Calculations on CuBaP [P6_3/mmc, #194] with LDA yield a theoretical E_gap of 0.00 eV.
Calculations on NbTiO4 [I-4m2, #119] with LDA yield a mass density of 4.807 g/cm3, a mean nearest-neighbour distance of 1.974 angstrom, a lattice parameter a of 3.888 angstrom, a lattice parameter c of 9.361 angstrom and an avg. NN distance at the Ti site (6 neighbors) of 1.978 angstrom.
Calculations on TiHfPb2O6 [Fm-3m, #225] with SCAN yield a CBM effective mass of 0.85 mₑ.
Calculations on Ti3ZrO8 [P3m1, #156] with GGA-PBE yield a volume per atom of 26.2 Å3/atom.
Calculations on CsKAgBiBr6 [F-43m] (+2.25% biaxial strain in the (110) plane) with GGA-PBEsol yield a theoretical E_gap of 1.03 eV.
With PET-MAD-S 1.6 (machine-learned potential), we obtain for B27-TiB (biaxially strained by +2% in the (001) plane) a volume per atom of 11.0 Å3/atom. Experimentally, unstrained TiB (Pnma) has a volume of 10.67 Å³/atom (diffraction).
With PBE+U, we obtain for Gd2Mn12Co5 [R-3m] a formation energy per atom of 0.04 eV per atom.
Calculations on hcp Pd with optB86b-vdW (remark: doubtful) yield a mean carrier speed at the Fermi energy of 2.434 10⁵ m/s.